PBE run on trigonal CdZnS₂ (space group No. 156) (remark: doubtful) finished: static dielectric constant = 10.0
LDA run on orthorhombic BaSrHfTiO₆ (space group No. 25), -3% biaxial strain in the (001) plane finished: static dielectric constant = 29.5
PBE run on cubic HfO₂ (space group No. 225), at 4 GPa finished: static dielectric constant = 34.7; vs expt.: HfO2 (Fm-3m) at ambient pressure: static permittivity = 22 (single crystal, 298 K, stabilized with 15% yttria)
PBEsol run on reidite (ZrSiO4) (space group I41/a) finished: static dielectric constant = 15.7; vs expt.: ZrSiO4 (phase not stated): static permittivity = 12 (293 K)
PBE run on cubic Rb₂SiF₆, +1% uniaxial strain along [001], other dimensions held finished: static dielectric constant = 6.1
PBE run on orthorhombic SrF₂, +3.6% shear strain between [001] and [010] finished: static dielectric constant = 11.2; vs expt.: unstrained SrF2 (Fm-3m): static permittivity = 6.465 (300 K, capacitance at 1 kHz)
PBEsol run on tetragonal Pb₂HfTiO₆ (space group No. 99) finished: static dielectric constant = 154.1
PBEsol run on orthorhombic ZrSnO₄ (space group No. 65) finished: static dielectric constant = 19.4
PBE run on trigonal TiSiC₂ (space group No. 156), +3.6% biaxial strain in the (0001) plane finished: static dielectric constant = 19.4
r2SCAN run on cubic SrCl₂ finished: static dielectric constant = 7.3; vs expt.: static permittivity = 9.19 (298 K)
PBE run on tetragonal YScInN₃ (space group No. 107), -1% biaxial strain in the (100) plane (remark: doubtful) finished: static dielectric constant = 107.1
PBE+D3(BJ) run on monoclinic ZrCl₄ (space group No. 13), -3.6% biaxial strain in the (001) plane, other dimensions held finished: static dielectric constant = 6.8
PBE run on CsRbCl2 (space group P4/mmm), +1% biaxial strain in the (001) plane finished: static dielectric constant = 10.8
PBE+D3(BJ) run on 2H-SnS₂ (space group No. 164), -1% uniaxial strain along [11-20] finished: static dielectric constant = 15.6; vs expt.: unstrained SnS2 (P-3m1): static permittivity = 6.2 (along c)
PBE run on beta-NaS (space group P63/mmc), at 2 GPa finished: static dielectric constant = 7.4
PBEsol run on zinc-blende BP (space group No. 216) finished: static dielectric constant = 9.4; vs expt.: static permittivity = 11 (cubic, 298 K)
PBEsol run on trigonal BaSr₂O₃ (space group No. 164) finished: static dielectric constant = 29.0
PBEsol run on SnSi3C4 (space group P-43m), +1% biaxial strain in the (111) plane, other dimensions held finished: static dielectric constant = 11.8
PBE run on monoclinic FeAsS (space group No. 14), -3% biaxial strain in the (100) plane (remark: doubtful) finished: static dielectric constant = 34.9
PBEsol run on cubic LiI (space group No. 225), -3% biaxial strain in the (001) plane, other dimensions held finished: static dielectric constant = 11.8; vs expt.: unstrained LiI (Fm-3m): static permittivity = 16.85
PBEsol run on hexagonal Ge₃Si₃N₈ (space group No. 174) finished: static dielectric constant = 9.2
r2SCAN+D3(BJ)-ATM run on InAl3N4 (space group P3m1), at 8 GPa finished: static dielectric constant = 8.7
PBEsol run on rhombohedral Sc₂GaAlO₆ (space group No. 146) finished: static dielectric constant = 16.4
PBEsol run on trigonal MgZn₂O₃ (space group No. 156), at 16 GPa finished: static dielectric constant = 7.2